AcRu$_4$P$_{12}$ (Im$\bar{3}$) by r2SCAN meta-GGA -> mean atomic volume 16 Å3/atom
Li15Cu8Si8 (R-3m) by r2SCAN, for the best-conducting or the mean polarisation -> lowest plasmon resonance energy (max-conductivity or avg. polarization) 2.24 eV
CaMgGe (Pnma) by r2SCAN meta-GGA -> E$_{form}$ -0.7 eV/atom
NaZnP (P63/mmc) by r2SCAN+rVV10 -> low-frequency dielectric constant 13
K$_4$HgP$_2$ (R$\bar{3}$m) by r2SCAN+rVV10 -> computed Kane energy E$_P$ of the lowest direct interband transition 0.00 eV, computed blueshift of the optical absorption onset from the electronic band gap 0.63 eV
BeAl$_2$Se$_4$ (Fd$\bar{3}$m) by r2SCAN+rVV10 -> mean atomic volume 19 Å3/atom
RbKTeSe$_2$ (Cm) by HSE06 hybrid DFT -> computed energy gap 1.6 eV
VCrB4 (R-3m) by r2SCAN meta-GGA -> decomposition energy (negative if stable) 10 meV per atom, N(E$_F$) 0.39 per eV per atom
SnIr$_2$Se$_2$S (Pm), element: Sn by PBEsol, harmonic -> 1D u$_{rms}$ (Sn, 298 K, PBEsol) 0.067 angstrom
BaPtSi3 (I4mm) by anisotropic Eliashberg theory in r2SCAN -> superconducting transition temperature from anisotropic Eliashberg theory with the r2SCAN functional 2.4 K [lab value: superconducting temperature 2.25 K (on a polycrystal)]
defect chalcopyrite CdAl$_2$S$_4$ by r2SCAN+D4 -> mean atomic volume 22 Å3/atom [lab value: volume 22.82 Å³/atom (diffraction)]
Pb$_2$DyTaO$_6$ (R3) by DFT (PBEsol) -> ρ 9.81 g/cm^3
YMgHgIn (F$\bar{4}$3m) by r2SCAN meta-GGA -> ρ(300 K) for 8 nm × 8 nm wire from r2SCAN 46.1 uOhm cm
Zr$_2$RuSi$_2$ (P4/mbm) by DFT (PBEsol) -> mean linear thermal expansion coefficient at 300 K (full QHA, PBEsol) 7.1 10⁻⁶/K, fraction of the positive thermal expansion canceled by negative-Grüneisen modes at 300 K (PBEsol) 0.0 %
Zn(OH)F (Pnma) by r2SCAN+rVV10 -> ρ 4.59 g/cm^3, decomposition energy (negative if stable) 28 meV per atom, E$_{coh}$ 3.76 eV/atom
ice XIc (H$_2$O) by r2SCAN meta-GGA -> E$_{form}$ -1.0 eV/atom [lab value: H2O (ice, P63/mmc): formation enthalpy -292.05 kJ/mol, or -1.009 eV/atom (298 K)]
PdSnS (Pca2$_1$) by r2SCAN+rVV10 -> ρ 7.36 g/cm^3, decomposition energy (negative if stable) -32 meV per atom, E$_{coh}$ 4.23 eV/atom
Na$_2$LiGa$_3$Te$_6$ (I$\bar{4}$2d) by an optimally tuned hybrid with spin-orbit coupling -> computed energy gap 2.8 eV
PdAl$_2$ (Fm$\bar{3}$m) by phonons alone in PBEsol, at 300 K -> 300 K mean free path of conduction electrons 13.4 nm
Ca2InN (Cmcm) by linear response in PBEsol -> λ$_e$-ph 0.70
NbPb$_3$SiP (P4/nmm) by a learned potential, which relaxed it where DFT didn't -> MLFF-relaxed volume 22.27 Å3/atom, formation energy (MLIP relaxation, no DFT) -0.283 eV/atom, energy above hull after MLIP-only relaxation 87 meV per atom
Rb$_2$SiTe$_3$ (C2/m) by r2SCAN+rVV10 -> ρ 4.01 g/cm^3, decomposition energy (negative if stable) 10 meV per atom, E$_{coh}$ 3.12 eV/atom
SrNiP (P6$_3$/mmc) by phonons alone in PBEsol, at 300 K -> 300 K mean free path of conduction electrons 6.5 nm
BaCoPtGe$_2$ (I$\bar{4}$m2) by DFT (PBEsol) -> maximum local magnetic moment 0.88 Bohr magnetons, saturation magnetic polarisation J$_s$ 0.00 T, absolute spin polarisation at the Fermi level 0.0 %, E(lowest non-FM order) − E(FM) -7 meV per magnetic atom
InNb$_2$NCl$_2$ (P$\bar{3}$m1), wavelength: 633, thickness: 10 by PBEsol, from the optical spectrum -> intraband plasma energy ħω_p 4.92 eV
rock-salt HfN (Fm$\bar{3}$m) by DFT (PBEsol) -> intrinsic resistivity at 300 K 11 uOhm cm [lab value: resistivity 33 μΩ cm (rock-salt, bulk, approximate)]
LiBa5Au (P-6m2) by r2SCAN meta-GGA -> maximum local magnetic moment 0.09 Bohr magnetons, saturation magnetic polarisation J$_s$ 0.01 T
Sr$_2$YSbO$_6$ (Fm$\bar{3}$m) by r2SCAN meta-GGA -> mean atomic volume 14 Å3/atom
Ba3Ir4Pb4 (I-43m) by DFT (PBEsol) -> E$_{form}$ -0.2 eV/atom
MgNi$_2$Be (P4/mmm) by r2SCAN meta-GGA -> computed energy gap 0.0 eV
TaH (P6$_2$22) by r2SCAN meta-GGA -> mean atomic volume 10 Å3/atom
BiBO$_3$ (R3m) by r2SCAN meta-GGA -> magnetization M 0.0 μ_B/atom